At the HSEsol level, NaCaLuF6 (space group P3) shows a calculated energy gap of 9.79 eV. At the QSGW level, AgCd2Se4Tl (space group I-42m, no. 121) shows a calculated energy gap of 1.00 eV. According to DFT-HSE06, double perovskite Ba2O6ScTa has a calculated energy gap of 4.68 eV. When it is measured, the band gap is 4.66 eV (powder, diffuse reflectance). At the r2SCAN+rVV10 level, TlAsO3 (space group R-3) shows a calculated energy gap of 2.56 eV. According to DFT-r2SCAN, Ba6La2In4O15 (space group Cc) has a calculated energy gap of 3.05 eV. According to an optimally tuned hybrid with spin-orbit coupling, HgMgS4Zn2 (space group I-42m, no. 121) has a calculated energy gap of 3.19 eV. At the r2SCAN+rVV10 level, Ag2BGaSe4 (space group P1, no. 1) (ISPIN = 1) shows a calculated energy gap of 1.49 eV. According to DFT-r2SCAN, As3Co2Mn3Rh (space group Amm2, no. 38) has a calculated energy gap of 0.00 eV. At the DD-r2SCANH with spin-orbit coupling level, MgIn2O4 (space group Imma) shows a calculated energy gap of 4.06 eV. At the DFT-HSE06 level, chromium(III) tantalate (space group I4_1md, no. 109) shows a calculated energy gap of 4.03 eV. Experiment gives CrTaO4 (alloy, P42/mnm) a band gap of 2.82 eV (UV-vis diffuse reflectance). According to r2SCAN+rVV10, Mg2PtRa (space group Cmcm, no. 63) has a calculated energy gap of 0.00 eV. At the DFT-HSE06 level, Mn(NO3)2 (space group Pa-3) shows a calculated energy gap of 4.35 eV. According to DD-RSH-CAM with spin-orbit coupling, pseudowollastonite-type strontium metagermanate has a calculated energy gap of 7.62 eV. Experiment gives it a band gap of 5.2 eV (optical transmission). According to DFT-HSE06, CdHg2Te3 (space group Imm2, no. 44) has a calculated energy gap of 0.47 eV. At the DFT-HSE06 level, CuZn18W17N36 (space group P3m1) shows a calculated energy gap of 0.26 eV. According to DFT-HSE06, B24O48PtSc7 (space group P1, no. 1) has a calculated energy gap of 2.81 eV. According to DFT-HSE06, CdO5Sr4 (space group I4/m, no. 87) has a calculated energy gap of 3.68 eV. According to DFT-r2SCAN, Ti4SiC2 (space group Cmcm) has a calculated energy gap of 0.00 eV. According to DFT-HSE06, LiCaN (space group Pnma) has a calculated energy gap of 2.44 eV. At the DFT-HSE06 level, Ba5Si8O21 (space group C2/c) shows a calculated energy gap of 6.36 eV. According to DFT-r2SCAN, BaHg9Mg2 (space group I4_1/amd, no. 141) has a calculated energy gap of 0.00 eV. At the DD-r2SCANH with spin-orbit coupling level, Li2HgSnSe4 (space group Pc) shows a calculated energy gap of 2.48 eV. In the lab, Li2HgSnSe4 (Pmn21) shows a band gap of 1.93 eV (single crystal). At the DFT-HSE06 level, Ga4GeSb2Se (space group I-42m) shows a calculated energy gap of 0.71 eV. According to DFT-r2SCAN, Ba2F20RuZr3 (space group P1, no. 1) has a calculated energy gap of 0.81 eV. At the HSE06+D3 level, Ag2GeTe4Zn (space group I-4, no. 82) shows a calculated energy gap of 1.05 eV. According to DD-r2SCANH with spin-orbit coupling, O11Ta2W2 (space group R-3m, no. 166) has a calculated energy gap of 5.25 eV. At the DFT-r2SCAN level, Er4P3I (space group P63/mmc) (remark: 4f levels left out) shows a calculated energy gap of 0.00 eV. At the DFT-HSE06 level, ErInTe2 (space group R-3m) (remark: 4f levels left out) shows a calculated energy gap of 0.40 eV. At the DFT-HSE06 level, Cu2MgSSe3Si (space group Cm, no. 8) shows a calculated energy gap of 2.23 eV. At the evGW0 level, chalcopyrite silver gallium ditelluride shows a calculated energy gap of 1.53 eV. Measurements on AgGaTe2 (I-42d) find a band gap of 1.32 eV (chalcopyrite, 298 K, direct). At the DD-r2SCANH with spin-orbit coupling level, Cs2SnAs2Se9 (space group P21) shows a calculated energy gap of 1.76 eV. Experiment gives Cs2SnAs2Se9 (monoclinic) a band gap of 1.45 eV. At the DFT-r2SCAN level, AuGdMg2 (space group Cmcm, no. 63) shows a calculated energy gap of 0.00 eV.